crystal  symmetry  system  functional  bulk modulus B0 [GPa]  experiment
SrB4O7  Pmn2_1, no. 31  -  DFT (r2SCAN)  160  -
ScBiO3  R3c, no. 161  -  r²SCAN+rVV10  101  -
Cu2GeTeS2  Cc  -  DFT (r2SCAN)  71  -
GaVCo2  Fm-3m, no. 225  -  DFT (r2SCAN)  212  -
MnAg2SiSe4  Pmn2_1, no. 31  -  DFT (r2SCAN)  51  -
ZrW2  Fd-3m  -  DFT (r2SCAN)  222  -
CoTiO3  R-3  -  DFT (r2SCAN)  197  -
Ni2ScSi2  I4/mmm, no. 139  -  DFT (r2SCAN)  155  -
Ni5SnAs  P4/mmm  -  DFT (r2SCAN)  179  -
CrTi4C4  I4/m, no. 87  -  DFT (r2SCAN)  200  -
tetragonal Mn2B  I4/mcm, no. 140  -  DFT (r2SCAN)  219  -
monoclinic MoGd2O6  -  -  r²SCAN+U  120  -
Fe2Sr3O5Br2  I4/mmm, no. 139  -  r²SCAN+U+rVV10  57  -
NiGd6Te2  P-62m, no. 189  -  DFT-PBEsol  59  -
Y2Fe5Ni3B2  P6mm  -  DFT (r2SCAN)  152  -
Ti4AlGe6Si  Pmm2  -  DFT (r2SCAN)  120  -
ScO(OH)  Pmn21  -  r²SCAN+rVV10  136  ScO(OH) (Pnma): bulk modulus = 101 GPa (powder, in situ X-ray diffraction to 4.12 GPa)
SrO2  I4/mmm, no. 139  -  r²SCAN+rVV10  92  -
Sb2SiTe4  R-3m  -  r²SCAN+D4  31  -
Sc2CaO  R-3m, no. 166  spin-restricted  DFT (r2SCAN)  61  -
CoCr9B6  I4/m, no. 87  -  DFT (r2SCAN)  204  -
MnN2O6  Pa-3, no. 205  -  r²SCAN+U  34  -
LaPt2Ga5  Immm  -  DFT (r2SCAN)  106  -
ZrCdF6  Fm-3m, no. 225  -  DFT (r2SCAN)  75  -